In the lab, PbTiO3 (P4mm) shows a volume of 12.68 Å³/atom (298 K, diffraction). We ran rev-vdW-DF2 on tetragonal PbTiO3 (P4mm) and found that its volume is 13.2 Å3/atom.

In the lab, unstrained RbBe2BO3F2 (R32) shows a volume of 12.53 Å³/atom (293 K, diffraction). When RbBe2BO3F2 (R32) (under uniaxial strain of -1% in the [0001] direction) is calculated with DFT (PBEsol), the volume is 12.5 Å3/atom.

We ran DFT (PBEsol) on PtPdSi2 (Pmc21) and found that its volume is 14.8 Å3/atom.

We ran SevenNet-l3i5 (machine-learned potential) on ScAlN2 (P4/mmm) ((100)-plane biaxial strain: -2.4%) and found that its volume is 9.9 Å3/atom.

In the lab, YC2 (I4/mmm) shows a volume of 13.95 Å³/atom (diffraction). We ran optB88-vdW on tetragonal YC2 (I4/mmm) and found that its volume is 13.8 Å3/atom.

Experiment gives Y3TaO7 (C2221) at ambient pressure a volume of 13.17 Å³/atom (diffraction). We ran DFT (PBEsol) on Y3TaO7 (Cmcm) (at 4 GPa) and found that its volume is 12.7 Å3/atom.

When EuClI (Pnma) is calculated with PBE+U, the volume is 31.5 Å3/atom.

We ran rigid-ion Morse (force field) on BaCaTi2O6 (Amm2) ((001)-plane biaxial strain: -1%) (remark: doubtful) and found that its volume is 11.9 Å3/atom.

We ran DFT (PBE) on Sc2GaN3 (P-3m1) and found that its volume is 10.9 Å3/atom.

In the lab, FeF2 (P42/mnm) shows a volume of 12.16 Å³/atom (diffraction). We ran PET-OMat-S (machine-learned potential) on FeF2 (P42/mnm) and found that its volume is 12.8 Å3/atom.

Experimentally, HfGeO4 (I41/a) at ambient pressure has a volume of 10.34 Å³/atom (diffraction). When HfGeO4 (P-4m2) (at 5 GPa) is calculated with DFT (PBEsol), the volume is 10.1 Å3/atom.

When GeSi4 (Cm) (-0.5% biaxial strain in the (100) plane) is calculated with Tersoff (force field), the volume is 20.4 Å3/atom.

As measured, Bi (R-3m) has a volume of 35.38 Å³/atom (diffraction). We ran DFT (PBE) on rhombohedral Bi (R-3m) and found that its volume is 36.8 Å3/atom.

In the lab, unstrained FeNi2S4 (Fd-3m) shows a volume of 15.14 Å³/atom (diffraction). When spinel FeNi2S4 ((111)-plane biaxial strain: +1.5%) is calculated with DFT (PBEsol), the volume is 14.3 Å3/atom.

In the lab, unstrained BN (F-43m) shows a volume of 5.91 Å³/atom (diffraction). When w-BN (P63mc) (+1% biaxial strain in the (0001) plane) is calculated with DFT (PBE), the volume is 6.1 Å3/atom.

Experiment gives Se (P21/c) a volume of 30.28 Å³/atom (diffraction). We ran PBE+D3(BJ) on Se (Pm-3m) and found that its volume is 21.7 Å3/atom.

We ran rev-vdW-DF2 on GeSb2SeTe3 (R3m) and found that its volume is 29.7 Å3/atom.

Measurements on unstrained MoP (P-6m2) find a volume of 14.35 Å³/atom (diffraction). When MoP (P63/mmc) (under uniaxial strain of +3% in the [1-100] direction) is calculated with DFT (PBEsol), the volume is 14.4 Å3/atom.

We ran PET-MAD-S 1.6+D3(BJ) (machine-learned potential) on Zn2PI (R3m) (under 1 GPa pressure) and found that its volume is 24.4 Å3/atom.

When LiCNi3 (Pm-3m) is calculated with DFT (LDA), the volume is 9.9 Å3/atom.

When Ge4SSe3 (Pm) is calculated with rev-vdW-DF2, the volume is 23.0 Å3/atom.

We ran DFT (PBEsol) on SnSi3O8 (C2) and found that its volume is 15.6 Å3/atom.

When Sc2AlN3 (P-3m1) is calculated with DFT (r2SCAN), the volume is 10.3 Å3/atom.

We ran DFT (PBEsol) on AsAlN2 (P3m1) and found that its volume is 13.7 Å3/atom.